HSE06 run on tetragonal Pt4Zn3Al [I4/mmm, no. 139] finished: density of states within about 0.2 eV of the Fermi level = 0.182 states/eV per atom, shear modulus (Hill average) = 81.96 GPa, Young's modulus (Hill average) = 215.2 GPa, elastic constant C11 = 288.5 GPa, elastic constant C12 = 158.0 GPa, elastic constant C13 = 142.7 GPa
r2SCAN run on cubic Fe5Al3 [Im-3m, no. 229], -1% (001) biaxial strain finished: density of states within about 0.2 eV of the Fermi level = 0.699 states/eV per atom, spin polarisation near the Fermi level = -48.78 %, largest spin moment on one atom = 2.806 μB
SG4 run on triclinic Cu2ZnSnSe2Te2 [P1, no. 1], P1 ordering, 50% unlike pairs (remark: doubtful: it includes the strain energy of another functional's geometry) finished: energy of formation = -0.2 eV per atom
LDA run on monoclinic In5GaN5As [Cm, no. 8] finished: calculated band gap = 0.0 eV
PET-OMat-S (machine-learned potential) run on CrFePt6 [P4/mmm] (remark: without LO-TO splitting) finished: top optical phonon = 213 cm⁻¹
r2SCAN run on WReSeS3, sheet, +1% uniaxial strain along a shortest lattice vector finished: lattice constant a = 3.214 Å, lattice constant b = 5.613 Å, mean distance to the nearest neighbour = 2.408 Å, height between the outermost atoms = 3.247 Å, shortest distance from Re to its first shell of neighbours = 2.364 Å, longest distance from Re to its first shell of neighbours = 2.539 Å
r2SCAN run on tetragonal SnHgZn2S4 [I-42m, no. 121], -3% (001) biaxial strain (remark: doubtful: two programs disagree under PBEsol) finished: mean electron mass = 0.67 electron masses
PET-OMat-S (machine-learned potential) run on cubic Be4FeSn [F-43m, no. 216] finished: bulk modulus = 149 GPa
r²SCAN+D3(BJ) run on monoclinic C2H5N7O4 [P21/c, no. 14], pressurized to 0.5 GPa finished: lattice constant a = 7.739 Å, lattice constant b = 9.792 Å, lattice constant c = 8.498 Å, density = 1.971 g/cm³, mean distance to the nearest neighbour = 1.179 Å, shortest distance from N to its first shell of neighbours = 1.023 Å
MS-PBEl run on tetragonal MnAu4Mg3 [I4/mmm, no. 139], +0.75% (001) biaxial strain finished: net moment = 0.5 μB per atom
mBEEF run on rhombohedral LiIr2AgO6 [R3, no. 146] finished: energy of formation = -0.8 eV per atom
HISS run on Mn4FePtNi4 [P4mm], +1.6% biaxial strain in the (001) plane finished: calculated band gap = 0.0 eV
WC run on Cd2HgZnS4 [Pm], Pm order with 46% unlike pairs finished: volume = 23 Å³ per atom
rVV10 run on monoclinic CI3F3Ge [C2/m, no. 12] finished: hole mass (harmonic mean over directions) = 1.654 m_e
PBEsol+SOC run on cubic TaFe4Au [F-43m, no. 216] finished: density of states within about 0.2 eV of the Fermi level = 0.632 states/eV per atom, largest spin moment on one atom = 1.683 μB, largest orbital moment on one atom, in size = 0.034 μB
PET-OMat-S (machine-learned potential) run on TiCoSn [P-62m] finished: bulk modulus = 142 GPa
PBEsol run on orthorhombic Ru4SiGe [Pmn21, no. 31] finished: bulk modulus = 273 GPa
AM05 run on hexagonal ScPdSn [P-62m, no. 189], +1% [0001] uniaxial strain finished: density of states within about 0.2 eV of the Fermi level = 0.369 states/eV per atom
r2SCAN run on monoclinic Ca5Au2 [C2/c, no. 15], -3.6% [010] uniaxial strain finished: lattice constant a = 16.97 Å, lattice constant b = 6.665 Å, lattice constant c = 7.854 Å, density = 4.485 g/cm³, mean distance to the nearest neighbour = 3.019 Å, shortest distance from Au to its first shell of neighbours = 2.994 Å [experiment: Ca5Au2 (C2/c): a = 16.857, b = 6.809, c = 7.746 Å (diffraction, on the paper's own axes)]
GW (G₀W₀@PBE) run on rhombohedral CsCdN3O6 [R3, no. 146] finished: calculated smallest direct gap = 5.109 eV
HSE03 run on trigonal TiSTe [P3m1, no. 156], +2.4% (0001) biaxial strain finished: density of states within about 0.2 eV of the Fermi level = 0.232 states/eV per atom
r²SCAN+D3(BJ) run on triclinic C6H4ClNO2 [P1, no. 1], pressurized to 2 GPa finished: volume = 10 Å³ per atom [experiment: C6H4ClNO2 (P1) at ambient pressure: volume = 11.08 Å³/atom (90 K, diffraction)]
BLYP run on trigonal CaRhO6Br [P312, no. 149], -2.4% (0001) biaxial strain finished: calculated band gap = 0.3 eV
HSE06 run on trigonal SnZn7S7Se [P3m1, no. 156] finished: calculated smallest direct gap = 1.388 eV, median energy of the optical transitions = 6.417 eV
GFN1-xTB (tight binding) run on monoclinic GaB3NPAs2 [Cm, no. 8] finished: lowest optical phonon at the zone centre (negative if imaginary) = 127.8 cm⁻¹
HSE06 run on tetragonal SrLaAlO4 [I4mm, no. 107] (remark: doubtful) finished: hole mass (harmonic mean over directions) = 1.724 m_e
SevenNet-0 (machine-learned potential) run on orthorhombic Sc6IrCo5 [Cmmm, no. 65] finished: lowest optical phonon at the zone centre (negative if imaginary) = 54.07 cm⁻¹
r2SCAN run on orthorhombic Y3TaO7 [Cmcm, no. 63] finished: calculated band gap = 4.0 eV
SCAN run on rhombohedral Zr2IrRu3 [R-3m, no. 166], -0.75% (0001) biaxial strain (remark: doubtful: the average over energy may be far from the value at the Fermi level itself, and can even change the other way) finished: density of states within about 0.2 eV of the Fermi level = 1.029 states/eV per atom
DD-r²SCANH run on rhombohedral ErOF finished: largest spin moment on one atom = 2.979 μB
PBEsol run on MnCoLiAu6 [Cm] finished: net moment = 0.7 μB per atom
HSE06 run on Zr3In2Ga [P4/mmm] finished: elastic constant C33 = 169.4 GPa, elastic constant C44 = 84.84 GPa, Poisson's ratio (Hill average) = 0.265, longitudinal speed of sound in a polycrystal = 4.903 km/s, transverse speed of sound in a polycrystal = 2.771 km/s, elastic Debye temperature = 333.9 K